Computed values

We ran r2SCAN meta-GGA on the hafnium tin oxide HfSnO₄ (space group Cmmm) (+3% biaxial strain in the (001) plane) and found that its mean electronic relative permittivity is 4.287.
When WPO₅ (space group Pnma) (-0.5% biaxial strain in the (001) plane) is calculated with DFT (PBEsol) (remark: doubtful), the density of states within about 0.4 eV of the Fermi level is 0.366 states/eV per atom.
When epsilon-titanium dihydride (+0.8% biaxial strain in the (001) plane) is calculated with rSCAN, the density of states within about 0.2 eV of the Fermi level is 0.294 states/eV per atom and the mean Fermi velocity is 3.061 10⁵ m/s.
We ran DFT-LDA on the indium scandium nitride InSc₄N₅ (space group I4/m) (remark: doubtful: it includes the strain energy of another functional's geometry) and found that its formation energy is -1.83 eV/atom.
We ran revPBE on AgFeC₂O₆ (space group R3̄) (remark: not the ground state) and found that its calculated band gap is 0.39 eV.
We ran DFT (PBE) on HgZnGaP2 (space group P2/m) and found that its volume is 19.4 Å³/atom.
When the Fe-Pd-Ni compound FePdNi₆ (space group P4/mmm) is calculated with EAM (force field), the bulk modulus is 159 GPa.
When a sheet of Ga2SeTe2 (on the lattice of Sb2SeTe2) is calculated with DFT (PBEsol), the work function is 5.44 eV.
When CsCl-type CdLa (space group Pm3̄m) is calculated with DFT (PBEsol), the volume is 28.8 Å³/atom. When CdLa (Pm-3m) is measured, the volume is 29.89 Å³/atom (diffraction).
When the hafnium tantalum nitride Hf₅TaN₆ (space group P2/m) is calculated with PET-OMat-S (machine-learned potential), the volume is 11.5 Å³/atom.
We ran DFT (PBE) on the zirconium titanium niobium nitride ZrTiNb₂N₄ (space group C2/m) (+2% uniaxial strain along [100]) and found that its volume is 11.0 Å³/atom.
We ran SevenNet-0 (machine-learned potential) on Cu₂MgSiO₄ (space group P3̄m1) (at 9 GPa) and found that its volume is 10.2 Å³/atom.
We ran DFT (PBE) on NaDyS2 (space group R-3m) and found that its density of states within about 0.2 eV of the Fermi level is 1.181 states/eV per atom, its mean Fermi velocity is 0.582 10⁵ m/s, its spin polarisation near the Fermi level is -99.99 % and its largest spin moment on one atom is 4.748 μB.
When NiAs-type niobium monosulfide is calculated with r2SCAN meta-GGA, the lattice constant a is 3.295 Å, the lattice constant c is 6.626 Å, the density is 6.660 g/cm³ and the mean distance to the nearest neighbour is 2.523 Å. As measured, it has a = 3.32, c = 6.46 Å (NiAs type, with excess S, X-ray powder diffraction).
We ran optB86b-vdW on a sheet of VOCl and found that its work function is 5.38 eV.
When hexagonal tungsten(VI) oxide (space group P6/mmm) is calculated with DFT-LDA, the volume is 14.6 Å³/atom. In the lab, it shows a volume of 14.99 Å³/atom (diffraction).
When gallium(II) sulfide (space group F4̄3m) is calculated with PBE+D3(BJ), the density of states within about 0.2 eV of the Fermi level is 0.778 states/eV per atom, the mean Fermi velocity is 3.778 10⁵ m/s and the energy relative to the P-6m2 structure is 451.1 meV/atom.
When LaZn3Si2 (space group P6/mmm) (started as P6/mmm) is calculated with r2SCAN meta-GGA, the volume is 18.1 Å³/atom.
When the Ir-Ti compound IrTi (space group Pm3̄m) is calculated with DFT (PBE) (remark: doubtful: the cell is unstable against strain in DFT), the elastic constant C11 is 42.38 GPa, the elastic constant C12 is 307.8 GPa and the elastic constant C44 is 81.60 GPa.
When W₃MoSe₇Te (space group P3m1) is calculated with PBE0@PBE, the calculated band gap is 1.85 eV.
We ran HSE06 hybrid DFT on lanthanum yttrium sulfide (space group P3m1) (+2.4% uniaxial strain along [0001]) and found that its calculated smallest direct gap is 3.181 eV. In experiments on unstrained LaYS3 (P21/m), the band gap is 2.0 eV (at an unstated temperature).
We ran PBE+D3(BJ) on TiMoSSe₃ (space group P3m1) and found that its density is 5.816 g/cm³, its mean distance to the nearest neighbour is 2.497 Å, its lattice constant a is 3.316 Å, its lattice constant c is 12.38 Å and its mean distance from the Ti site to its 6 nearest neighbours is 2.528 Å.
We ran CHGNet 0.3.0 (machine-learned potential) on silicon and found that its Vickers hardness (empirical estimate) is 6.403 GPa, its longitudinal speed of sound in a polycrystal is 7.473 km/s, its transverse speed of sound in a polycrystal is 4.302 km/s and its elastic Debye temperature is 520.9 K. In experiments on Si (Fd-3m), the microindentation hardness is 1100 kgf/mm² (293 K, as cast), the longitudinal speed of sound is 9.04 km/s, the transverse speed of sound is 5.84 km/s and the Debye temperature is 640 K (bulk value).
We ran LDA+SOC on the hafnium vanadium nitride HfVN₂ (space group P6̄m2) (on the lattice of HfTaN2) and found that its calculated band gap is 0.00 eV.
We ran DFT (PBEsol) on cobalt aluminum oxide spinel (remark: doubtful: it includes the strain energy of another functional's geometry) and found that its formation energy is -2.37 eV/atom. In the lab, it shows a formation enthalpy of -1946.8 kJ/mol (cubic, 298 K).
When InGa₄P₃As₂ (space group R3m) is calculated with PET-OMAD-S (machine-learned potential), the formation energy is -0.31 eV/atom.
When EuSi2 (space group I41/amd) is calculated with DFT (PBE), the lattice constant a is 4.242 Å, the lattice constant c is 13.70 Å, the density is 5.606 g/cm³ and the mean distance to the nearest neighbour is 2.578 Å. In experiments on it, a = 4.29, c = 13.66 Å (α-ThSi2 type) and the density is 5.5 g/cm³.
We ran r2SCANh on the rubidium scandium hafnium oxide RbScHf₂O₆ (space group Amm2) (at 7.5 GPa) and found that its calculated smallest direct gap is 5.217 eV.
We ran DFT (PBEsol) on SbBiO₄ (space group Cmcm) and found that its mean electron effective mass is 0.63 m_e.
We ran DFT (PBEsol) on the indium gallium nitride InGa₂N₃ (space group I4̄m2) (+2% uniaxial strain along [001]) and found that its lattice constant a is 3.259 Å, its lattice constant c is 14.36 Å, its density is 6.455 g/cm³, its mean distance to the nearest neighbour is 1.993 Å, its shortest distance from N to its first shell of neighbours is 1.963 Å and its longest distance from N to its first shell of neighbours is 2.139 Å.
We ran r2SCAN meta-GGA on the Ti-Co-Al compound TiCo₄Al (space group F4̄3m) and found that its density of states within about 0.2 eV of the Fermi level is 1.066 states/eV per atom.
When tin (space group Pm3̄m) is calculated with TPSS, the density of states within about 0.4 eV of the Fermi level is 0.549 states/eV per atom.